DFT results

formula	space group	system	lab value	method	remark	result
Ti2W2AlC3 (titanium tungsten aluminum carbide)	P3m1	uniaxial [0001] strain of +1%	-	revPBE	-	density of states within about 0.4 eV of the Fermi level 0.294 states/eV per atom
ThCr2Si2-type LaCo2P2	-	antiferromagnetic order between adjacent (001) planes	LaCo2P2 (I4/mmm): ordered moment 0.46 μB (single crystal, for Co, 2 K, spontaneous magnetisation per Co)	GGA-PBE	-	density of states within about 0.4 eV of the Fermi level 0.729 states/eV per atom; largest spin moment on one atom 0.536 μB; energy relative to the ferromagnetic start 4.81 meV per Co atom
Si3C	P3m1	-	-	GGA-PBEsol	-	density of states within about 0.4 eV of the Fermi level 0.223 states/eV per atom
ordered Si3.5Ge1.5C2	Imm2	(001)-plane biaxial strain: -3.6%	-	GGA-PBEsol	-	density of states within about 0.4 eV of the Fermi level 0.174 states/eV per atom; mean in-plane stress, positive in tension -7.938 GPa
ordered Hf0.5Zr0.5Ta1.5Nb0.5C3	Cm	+2.25% uniaxial deformation along [001], cell otherwise fixed	-	r²SCAN	-	density of states within about 0.4 eV of the Fermi level 0.293 states/eV per atom; energy relative to the unstrained cell 9.874 meV/atom; uniaxial stress, positive in tension 11.95 GPa
TaGeSi	P4mm	-	-	r²SCAN	-	density of states within about 0.4 eV of the Fermi level 0.261 states/eV per atom
Sn2SSe3	P-3m1	on the lattice of W2SSe3	-	PBE+D3(BJ)	doubtful	density of states within about 0.4 eV of the Fermi level 0.606 states/eV per atom
WCr3O8 (tungsten chromium oxide)	Pm	(001)-plane biaxial strain: -1.5%	-	optB88-vdW	-	density of states within about 0.4 eV of the Fermi level 0.334 states/eV per atom; spin polarisation near the Fermi level 78.12 %; largest spin moment on one atom 2.550 μB